DFT results

compound; space group; method; result; experimental value
B3 O6 Sc1; R3, rhombohedral; r2SCAN; volume 7.9 Å3/atom; -
O6 Os2 Ra1; Cmcm, orthorhombic; r2SCAN; "maximum local moment m_max 0.89 μ_B; saturation magnetic polarisation J_s 0.00 T; energy change from FM to the most stable non-FM ordering -148 meV per magnetic atom"; -
O5 Pb2 W1; P4mm, tetragonal; r2SCAN+rVV10; volume 17.5 Å3/atom; -
Cr1 La1 O3; Im3̄, cubic; r2SCAN+U; volume 11.7 Å3/atom; Cr1 La1 O3 (Pnma): volume = 11.77 Å³/atom (diffraction)
Au1 Cl6 Y1; C2, monoclinic; r2SCAN+rVV10; "theoretical monolayer E_g,dir − E_g 0.00 eV; depth of the highest occupied state below the vacuum level in an isolated layer 8.00 eV; ΔE_vac across an isolated layer 0.00 eV; theoretical bandgap difference ΔE_g (isolated layer minus bulk crystal) 0.16 eV; net sheet magnetisation of a free-standing layer 0 μB per nm²"; -
Cs2 I6 Tc1; P3̄m1, trigonal; r2SCAN; magnetization μ_0M (r2SCAN) 0.00 T; -
Li2MgAl; F-43m; HSE06; theoretical E_g 0.00 eV; -
Os1 Sb1 Zr1; F4̄3m, cubic; r2SCAN; formation energy -0.47 eV atom⁻¹; -
Cs1 Fe2 La1 O5; P2₁/c, monoclinic; r2SCAN+U; density 5.56 g/cc; -
O6 Pb2 Tc1 Ti1; C2/m, monoclinic; HSE06; magnetization M 0.00 μ_B/atom; -
MnO2; C2/m; r2SCAN+U; "maximum local moment m_max 2.70 μ_B; saturation magnetic polarisation J_s 0.19 T; energy change from FM to the most stable non-FM ordering -16 meV per magnetic atom"; MnO2 (rutile, P42/mnm): ordered moment = 2.34 μB (for Mn, neutron scattering)
Al3 Na1 O9 V2; P3̄, trigonal; the learned potential PET-OMATPES, at its own relaxed structure and not DFT's; "MLIP-relaxed volume 9.59 Å3/atom; formation energy ΔE_f with structures relaxed and evaluated by a machine-learned interatomic potential -2.885 eV atom⁻¹; ML-potential decomposition energy (negative if stable, all structures relaxed with the same potential) 46 meV/atom"; -